First-principles data

At the LAK level, TiTaO4 (space group Cmmm) shows a calculated band gap of 0.0 eV.
At the optB86b-vdW level, NbMo2S6 (space group Cm) shows a calculated band gap of 0.0 eV.
At the HSE06 level, the (110) face of NbTe4 (space group P4/mcc) (9.2 Å film) (remark: doubtful: the step to a band edge, which was taken from another method's bands, may not hold here) shows a calculated band gap of 0.0 eV. In the lab, bulk NbTe4 (P4/mcc) shows a band gap of 0 eV (metallic, no gap).
According to SCAN, the (010) surface of CdV2O6 (space group C2/m) (5.4 Å film) has a calculated band gap of 2.9 eV.
At the r²SCAN level, the (010) face of In4AlGaAs6 (space group Cm) (6.3 Å film) shows a calculated band gap of 0.8 eV.
According to PBE, phenacite-type Ge3N4 has a calculated band gap of 1.7 eV.
At the HSE06@PBE level, the (100) face of PbFBr (space group P4/nmm) (8.3 Å film) shows a calculated band gap of 4.3 eV.
At the HSEsol level, the (11-20) face of h-WO3 (space group P6/mmm) (8.6 Å film) shows a calculated band gap of 1.7 eV. Measurements on WO3 (hexagonal, P6/mmm) find a band gap of 2.74 eV (nanostructure, UV-vis diffuse reflectance).
According to PBEsol, B2 YZn (space group Pm-3m) has a calculated band gap of 0.0 eV. Experimentally, it has a band gap of 0 eV (a metal, no gap).
According to HSE06@PBE, the (11-20) surface of SnGeSTe (space group R3m) (4.1 Å film) has a calculated band gap of 1.6 eV.
At the PBE level, ordered Ge0.5Si0.5O2 (space group P21/c) shows a calculated band gap of 2.7 eV.
At the r²SCAN level, the (100) surface of Li2GeO3 (space group Cmc21) (4.8 Å film) shows a calculated band gap of 4.4 eV. In experiments on bulk Li2GeO3 (Cmc21), the optical gap is 6.0 eV.